When Zn3As2O6 in Pbam, orthorhombic is calculated with r²SCAN+U, scaled to measurement, the photoluminescence (PL) emission energy of divalent manganese from r2SCAN with a Hubbard U correction is 2.29 eV. When Co3Si in Pm-3m, cubic is calculated with DFT (PBE), the formation energy is -0.2 eV per atom. We ran r2SCAN meta-GGA on TiZrSc2N4 in I4/mmm, tetragonal and found that its formation energy is -2.1 eV per atom. We ran r2SCAN meta-GGA on La3SnN in Pm-3m and found that its density is 6.83 g cm⁻³, its formation energy with respect to competing phases is -39 meV per atom, its crystal binding energy relative to isolated atoms is 5.11 eV per atom and its electronic DOS g(EF) is 0.63 per eV per atom. We ran r2SCAN meta-GGA on IrMnSr2Si2 in P-4m2, tetragonal (remark: the magnetic order is undecided) and found that its maximum local magnetic moment is 3.00 μB, its saturation magnetisation μ_0M_s is 0.22 T, its Fermi-level spin polarization magnitude is 4 % and its energy gain of the FM state over the most stable alternative spin configuration is 1 meV per magnetic atom. We ran r²SCAN+rVV10 on a BiSCl(0001) slab in P-3m1, trigonal and found that its γ_surf is 0.1 J/m2. When VK3O4 in Pnma, orthorhombic is calculated with r2SCAN meta-GGA, the volume per atom is 17 Å³ per atom. In experiments on VK3O4 (I-42m), the volume is 17.82 Å³/atom (diffraction). We ran HSE06+D3 on Al2Se3 in Cc (no spin) and found that its volume per atom is 24 Å³ per atom. In the lab, Al2Se3 (Cc) shows a volume of 24.63 Å³/atom (diffraction).